Formula, Space group, Method, Remark, Result, observed
K3Ni2Cl7, I4/mmm, r²SCAN+U, -, V/N 24.3 A^3/atom, -
ScHf3C2Se2, P3m1, r2SCAN, -, dNN(Hf–C) 2.29 Å; dNN(Sc–C) 2.35 Å; dNN(Hf–Se) 2.74 Å, -
Sc8CP3S3, R-3m, r2SCAN, -, mean Sc Bader volume 12.3 Å³; mean C Bader volume 18.9 Å³; mean P Bader volume 28.2 Å³; mean S Bader volume 26.3 Å³, -
Fr3LuF6, I4/m, r2SCAN, -, dNN(Lu–F) 2.13 Å; dNN(Fr–F) 2.96 Å, -
C11H16O5, P-1, r²SCAN+rVV10 shifted to the HSE06 gap, -, direct absorption onset at α = 1 μm⁻¹ 6.83 eV; computed onset energy in excess of the band gap Eg 1.74 eV; direct absorption onset at α = 10 μm⁻¹ 7.56 eV; α at 589 nm (direct transitions only) 0.00 per μm; ideal PCE at 0.5 μm absorber thickness (direct transitions only) 0.0 %, -
Cu5Sn, C2, r2SCAN, -, G-modulus 34.5 GPa; Young's modulus 95.5 GPa; Poisson's ratio σ 0.38; density 9.20 g/cm³; bulk modulus B 138 GPa; universal anisotropy 2.0, -
V2CoIrGe2, Pm, r²SCAN shifted to the HSE06 gap, -, refractive index n (λ → ∞) 4.56; ion-clamped dielectric constant 20.8; index of refraction n for 589 nm light 7.22; Δn(λ → ∞) 0.051; birefringence at 589 nm 0.098; direct absorption onset at α = 1 μm⁻¹ 1.78 eV, -
barium zinc oxysulfide (BaZnOS), Cmcm, r2SCAN, -, compression modulus 67 GPa, -
Ca4NiCu3, Pmm2, r2SCAN, "metallic, and in good metals electrons carry most of the heat", bulk modulus divided by modulus of rigidity 1.91; P-wave velocity VP 4.38 km/s; transverse wave speed cT 2.43 km/s; average sound velocity 2.71 km/s; θD 283 K; minimum lattice thermal conductivity κ_min 0.64 W/m-K, -
Ba5Si, C2/m, r2SCAN, -, density of states at the Fermi level 0.59 per eV per atom, -
TbPd2Ge2, I4/mmm, r2SCAN, -, mean Tb Bader volume 17.6 Å³; mean Pd Bader volume 18.9 Å³; mean Ge Bader volume 17.8 Å³, -
RuPd3Al4, P4/mmm, r2SCAN, -, G-modulus 79.3 GPa; Young's modulus 208 GPa; Poisson's ratio σ 0.31; density 7.86 g/cm³; bulk modulus B 182 GPa; universal anisotropy 0.44, -
Ag2Ni2PtO6, C2/m, r²SCAN+U, -, number of 4d electrons per silver atom in filled states 9.7; band center ε_4d − EF of occupied Ag states -3.04 eV; number of 3d electrons per nickel atom in filled states 8.2; band center ε_3d − EF of occupied Ni states -3.28 eV; number of 5d electrons per platinum atom in filled states 7.5; band center ε_5d − EF of occupied Pt states -4.07 eV, -
K3LiZn2F9, P-3m1, r2SCAN, -, interband ε2 at 0.5 eV 12; interband ε2 at 0.75 eV 4.7; interband ε2 at 1 eV 2.3; interband ε2 at 1.25 eV 1.2; interband ε2 at 1.5 eV 0.90; interband ε2 at 2 eV 0.20, -
CaPt2ZnGa, I-4m2, r2SCAN, -, dNN(Pt–Ga) 2.54 Å; dNN(Pt–Zn) 2.54 Å; dNN(Ca–Pt) 3.15 Å, -
RuRh3, P4/mmm, r2SCAN, -, density of states at the Fermi level 1.19 per eV per atom, -
BaCu(TeO3)2, C2/c, r²SCAN+U, -, mean combined spin moment of each Cu atom and the polarization it induces 1 Bohr magnetons, -
AuSe6Cl2, P-1, r²SCAN+rVV10, -, EFG tensor eigenvalue Vzz for Cl 17.4 ×10²¹ V/m²; quadrupole asymmetry parameter for chlorine 0.09; unsigned quadrupole coupling constant (QCC) of Cl 34.5 MHz; highest ν_NQR(Cl) 17.3 MHz, -
Hf3Zr2As2, C2/m, r2SCAN, -, interband ε2 at 0.5 eV 61; interband ε2 at 0.75 eV 46; interband ε2 at 1 eV 36; interband ε2 at 1.25 eV 29; interband ε2 at 1.5 eV 26; interband ε2 at 2 eV 20, -
Rb5AuO2S, P4/mmm, r²SCAN with spin–orbit coupling, -, spin splitting ΔEVB 0.00 meV; valence-band spin-splitting coefficient α 0.00 eV Å; conduction-electron spin splitting 0.00 meV; spin-splitting coefficient α for conduction electrons 0.00 eV Å, -
Li5ScSn6, P2/m, r2SCAN, -, hyperbolic spectral bandwidth Δ(ħω) 0.00 eV; average interband ε₂ between 800 and 2500 nm 48, -
TlTaBr6, C2/c, r²SCAN+rVV10, -, effective electron mass at 13° to the [101] direction 0.93 m₀; electron effective mass me* along the b direction 1.7 m₀; effective electron mass at 17° to the [10−1] direction 3.2 m₀, -
YCu2Ge2, I4/mmm, r2SCAN, "metallic, and in good metals electrons carry most of the heat", electronic contribution to the thermal conductivity at room temperature (Wiedemann–Franz law) 53 W/m-K; bulk modulus divided by modulus of rigidity 1.80; P-wave velocity VP 5.18 km/s; transverse wave speed cT 2.93 km/s; average sound velocity 3.25 km/s; θD 379 K; minimum lattice thermal conductivity κ_min 0.94 W/m-K, -
HoNbO4, C2/c, HSE06, 4f levels left out, computed minimum direct band gap 5.39 eV, "band gap 4.93 eV (monoclinic fergusonite, powder, UV-vis diffuse reflectance)"